Simulation summary

Formula  Space group  System  Method  Remark  Result  experiment
Bi₆UO₁₂  R3̄  -  HSE  -  computed bandgap 3.3 eV  -
Na₂SrN₆  Immm  -  G0W0@r2SCAN  -  Fermi-level band narrowing in r2SCAN-based single-shot GW 14 %; G0W0 occupied bandwidth (r2SCAN starting point) 1.65 eV; Z(EF) from r2SCAN-based G0W0 0.51  -
PtZrO4  Cmmm  -  r²SCAN  -  atomic volume 12 A^3/atom  -
purple plague (AuAl2)  Fm-3m  (111) surface  r²SCAN  -  WF 4.5 eV  -
In₂WO₄  P3̄m1  -  r²SCAN  -  computed Kane parameter Ep for the transition across the lowest direct bandgap 2.06 eV  -
SrCa(O₂)₂  C2/m  -  r²SCAN  -  mass density 4.09 g/cm^3; decomposition energy (negative if stable) 53 meV per atom; E_coh per atom 4.62 eV per atom  -
KTiOF₃  Ama2  -  r2SCANh  -  magnetic moment per atom 0.0 Bohr magnetons per atom  -
AgVWO6  Cc  -  at 0 K, r2SCAN  -  max. clamped EO coefficient rij 54.37 pm/V; maximum ratio of clamped n³r to the dielectric constant in the field direction 18.20 pm/V; maximum clamped electro-optic figure of merit n³r 623.3 pm/V  -
NiCu₂ZnGa  I4mm  -  r²SCAN  -  formation energy from the elements -0.2 eV per atom  -
CuGa3As2Se2  P-4m2  -  HISS  -  computed Eg (HISS) 1.38 eV; computed Eg^dir − Eg (HISS) 0.00 eV  -
(101̄1) CrTc₂C₂ surface  P6₃/mmc  no spin  r²SCAN  -  surface energy γ 3.3 J/m²  -
Hg3Zn4Se7  P63  -  r²SCAN  -  atomic volume 25 A^3/atom  -
(221) GdMnNi₂Cu₂ surface  Cmmm  -  r²SCAN  -  WF 3.7 eV  -
ZnS  Pa3̄  -  HSE  without LO-TO splitting  highest Γ-point phonon frequency 341 cm-1  ZnS (F-43m): highest zone-centre phonon 276.9 cm⁻¹ (inelastic neutron scattering at room temperature)
Hf3Bi  Pm-3n  -  r2SCAN+rVV10  -  mass density 14.03 g/cm^3; decomposition energy (negative if stable) 95 meV per atom; E_coh per atom 5.77 eV per atom; N(EF) 1.22 per eV per atom  -
MnFe2Co  F-43m  (210) surface  r²SCAN  -  WF 4.1 eV  -